Compound  Space group  Case  Functional  Remark  Result  experiment
Ga3AlAs2Sb2  No. 156  (11-20) surface plane, 4.2 Å film  PBE+D3  -  electron affinity (EA) 3.5 eV  -
TaWSi4  Cmmm  Ti substituting for Ta, 1 in 6  r²SCAN  -  density of states within about 0.4 eV of the Fermi energy 0.240 states/eV per atom  -
cubic LuH2  -  -  vdW-DF-C09  -  density of states within about 0.4 eV of the Fermi energy 0.194 states/eV per atom  -
magnesium zinc oxide MgZn3O4  No. 6  substitutional N on the O site (site 4 of 8), 6.25% N  HSEsol  doubtful  calculated largest E_g near the Fermi energy 1.302 eV; total magnetic moment per cell 1 μB; largest on-site spin moment 0.453 μB  MgZn3O4 (alloy, P63mc): band gap 3.83 eV (film, optical absorption)
2H-SiC  -  (10-10) surface plane, 5.3 Å film, hydrogen-capped  GGA-PBEsol  -  calculated minimum direct band gap 3.565 eV  bulk SiC (cubic, F-43m): smallest direct gap 6.0 eV (300 K)
W-Ag compound W4Ag  No. 69  (010) surface plane, 6.7 Å film  GGA-PBE  -  vacuum work function 4.8 eV  -
magnesium cadmium zinc oxide Mg2CdZnO4  No. 99  (110) surface plane, 4.4 Å film  GGA-PBEsol  -  VBM depth below vacuum 5.0 eV  -
W-Pt compound WPt3  No. 139  (100) surface plane, 9.8 Å film  MACE-MPA-0 (machine-learned potential)  -  E_surf 2.2 J m-2  -
Al4AsPSb2  No. 6  -  PET-OMAD-S+D3(BJ) (machine-learned potential)  -  polycrystalline longitudinal sound velocity 5.278 km s⁻¹; polycrystalline transverse sound velocity 2.879 km s⁻¹; Debye characteristic temperature from elastic data 330.0 K  -
TaMoS3Se  No. 156  substitutional P on the S site (site 3 of 3), 1 in 12  LDA  -  density of states within about 0.4 eV of the Fermi energy 0.375 states/eV per atom  -
low cristobalite (SiO2)  -  (001) surface plane, 5.3 Å film  GGA-PBEsol  -  calculated VBM–CBM gap 3.1 eV  bulk SiO2 (amorphous, fused silica): band gap 9.0 eV (298 K)
Al-Fe-Co-Ni compound AlFe3Co2Ni2  No. 107  -  GGA-PBEsol  -  V/N 11 Å^3/atom  -
magnesium zinc oxide MgZnO2  No. 166  -  LDA  -  calculated largest E_g near the Fermi energy 2.897 eV; calculated gap between the highest occupied and lowest unoccupied levels 2.897 eV  MgZnO2 (alloy, P63mc): band gap 4.5 eV (film)
cadmium manganese bromide CdMnBr4  -  freestanding sheet  GGA-PBE  -  electron affinity (EA) 4.3 eV  -
chromium silicide CrSi  No. 194  (11-20) surface plane, 4.2 Å film  LDA  -  vacuum work function 5.0 eV  CrSi (P213): work function 3.47 eV (298 K)
MgCdSn2O6  R3  neutral Cu interstitial, 40-atom cell  r²SCAN  -  largest displacement magnitude among host-lattice atoms 0.315 Å  -
nickel copper antimonide NiCuSb2  No. 164  substitutional Al on the Ni site, 25% Al  rSCAN  -  density of states within about 0.4 eV of the Fermi energy 0.394 states/eV per atom  -
hexagonal PrH3O3  -  (0001) surface plane, 3.7 Å film  GGA-PBE  -  magnetization M 0.3 Bohr magnetons per atom  -
Cu3VSeS3  R3m  -  PET-OMat-S (machine-learned potential)  -  bulk elastic modulus 42 GPa  -
Cs2BrI  No. 123  (110) surface plane, 15.5 Å film  HSE06@PBE  -  calculated VBM–CBM gap 4.6 eV  -
indium gallium phosphide InGa4P5  No. 8  neutral Ga-site vacancy (site 3 of 4), 30-atom cell  vdW-DF-C09  -  largest on-site spin moment 0.237 μB  -
hafnium titanium vanadium nitride HfTiVN3  No. 44  (010) surface plane, 4.4 Å film  GGA-PBE  doubtful  largest on-site spin moment 0.756 μB  -
Ca3Ag3Sb2As  P-62m  -  GGA-PBEsol  -  ΔH_f -0.7 eV atom⁻¹  -
indium aluminum oxide InAl3O6  No. 146  substitutional Ge on the Al site (site 2 of 3), 1 in 12  GGA-PBE  -  unit-cell parameter a 5.032 Å; lattice parameter c 13.64 Å; ⟨d_NN⟩ (dopant site, 6-fold coordination) 2.107 Å; lattice volume change on a per-atom basis 2.414 %  -
Co-Cu-Al compound CoCuAl  No. 216  (110) surface plane, 7.7 Å film  r²SCAN  doubtful: it includes the strain energy of another functional's geometry  E_surf 0.3 J m-2  -
cobalt selenide Co3Se4  No. 12  (001) surface plane, 10.6 Å film  GGA-PBEsol  -  mean distance to the closest neighbouring atom 2.271 Å; slab thickness between the outermost nuclei 9.829 Å; minimum nearest-neighbour distance 2.218 Å  -
TaMoCN  No. 156  (11-20) surface plane, 7.3 Å film  r2SCAN+SOC  -  vacuum work function 3.8 eV  -
Au2CuSn3  R-3c  (11-20) surface, 11.1 Å film  GGA-PBEsol  -  E_surf 0.8 J m-2  -
Ga4TeSeS2  No. 156  substitutional Sb on the Te site, 1 in 4  LDA  doubtful: it includes the strain energy of another functional's geometry  substitutional energy 0.8 eV  -
ferroelectric LiTaO3  R3c  (11-20) surface, 7.7 Å film  GGA-PBE  -  VBM depth below vacuum 7.1 eV  -
WSSe  -  sheet  HSEsol  -  calculated VBM–CBM gap 2.3 eV  -
Mg2Zn2SnSiO8  Imm2  -  GGA-PBEsol  -  V/N 11 Å^3/atom  -